DFT results

Zr2Ag (I4/mmm), at 1.5 GPa; PBEsol; volume 20.3 Å³/atom; vs experiment: Zr2Ag (I4/mmm) at ambient pressure: volume 21.08 Å³/atom (diffraction)
PtGe3Se3Te (P4/mmm); PBEsol; volume 20.9 Å³/atom